First-principles data

V6Mo2Mn in C2/m | HSE | calculated Eg 0.00 eV
FeSb₂O₆(100) in P4₂/mnm, no. 136, 9.4 Å film | LDA | DOS near EF (about ±0.2 eV) 0.303 states/eV per atom | maximum atom-resolved spin moment 3.673 μB
In5As2Sb3 in Cm, neutral In-on-Sb antisite (site 1 of 2), 30-atom cell, from the pure elements | GGA-PBEsol | formation energy E_f 1.41 eV
SnCa₂GeTe₄ in P2/m, no. 10, Ga substitutional on Sn (Ga_Sn), 1 in 4 | r²SCAN | ΔE_sub 0.61 eV
Ba4Ge2O in P21/m, Sn substituting for Ge (site 1 of 2), 1 in 8 | WC (remark: doubtful: it includes the strain energy of another functional's geometry) | ΔE_sub -0.23 eV
Ni₃PtFe₄ in P4/mmm, no. 123 | GGA-PBEsol | DOS near EF (about ±0.4 eV) 0.845 states/eV per atom | near-EF spin polarization -24.22 % | maximum atom-resolved spin moment 2.687 μB
Ga₈Au₄Re₃Mn in Fmm2, no. 42 | MACE-MPA-0 (machine-learned potential) | volume per atom 16.3 Å³/atom
Al₃Cu₄Ir₃(100) in P2/m, no. 10, 22.5 Å film | PET-OMat-S (machine-learned potential) | surface energy γ 1.74 J m⁻²
NiK₂O₂(110) in I4/mmm, no. 139, 5.5 Å film | LDA+U | CBM depth below vacuum 2.26 eV
BaAgSi in Immm, neutral Ba vacancy, 24-atom cell, from the pure elements | LDA (remark: doubtful: it includes the strain energy of another functional's geometry) | formation energy E_f 3.45 eV
CuAg₃, film, in (110) orientation,, about 8 Å thick ({100} on the underlying cubic axes), with Zn for the outermost Ag | HSE12s (remark: doubtful) | work function Φ 4.08 eV
Zr4ZnGa in P4/mcc, neutral Zr-on-Zn antisite, 24-atom cell, from the pure elements | TM (remark: doubtful: it includes the strain energy of another functional's geometry) | formation energy E_f 0.99 eV
LiCsS in P2₁/m, no. 11 | GGA-PBEsol (remark: doubtful: it relaxed to a cell whose proportions differ from the given one's by over 8%) | volume per atom 33.8 Å³/atom
InSb in P42/mnm, (101) surface, 12.0 Å film | PBEsol+D3(BJ) (remark: doubtful: it includes the strain energy of another functional's geometry) | surface energy γ 0.58 J m⁻²
stishovite (SiO₂) | DD-RSH-CAM | calculated largest energy gap near the Fermi level 9.647 eV | calculated gap between the highest occupied and lowest unoccupied levels 9.647 eV [lab value: optical gap = 8.75 eV (single crystal, 290 K, optical absorption threshold)]
Ni₂Ti₆N in C2/m, no. 12 | OFR2 (remark: doubtful: it includes the strain energy of another functional's geometry) | E_f -0.69 eV atom⁻¹
Lu2ZnO4 in C2/m, neutral Lu interstitial, 28-atom cell, from the pure elements | SevenNet-0 (machine-learned potential) | formation energy E_f -1.43 eV
CuSiO₃ in Pmma, no. 51, Ti substitutional on Si (Ti_Si), 12.5% Ti | HSE06+D3 (remark: not the ground state) | unit-cell edge length a 8.746 Å | b 2.864 Å | c-axis lattice parameter 4.712 Å | avg. dopant–NN distance (4 neighbors) 1.809 Å | relative change in volume per atom 0.768 %
ZnMoO4 in P21/c, (010) surface, 10.2 Å film | HSE | ionization energy 8.74 eV
Al₅Ni₂Co₂Ru(112̄0) in Cm, no. 8, 6.1 Å film | HISS (remark: doubtful: it includes the strain energy of another functional's geometry) | surface energy γ 2.10 J m⁻²
Sn₃Nb₂S₆Se₄ in Cm, no. 8, ultrathin sheet, 1 layer | HSE06+D3(BJ) | calculated minimum direct energy gap 0.680 eV
VHfSe₃Te in Cm, no. 8, ultrathin sheet, 1 layer | HSE06+D3(BJ) (remark: doubtful: it includes the strain energy of another functional's geometry) | E_f -0.87 eV atom⁻¹
Ba2SrWO6 in C2/m, (010) surface, 6.0 Å film | HSE | ionization energy 5.29 eV
IrMn₂, film, in (010) orientation,, about 7 Å thick | HSE (remark: not the ground state; doubtful) | work function Φ 4.03 eV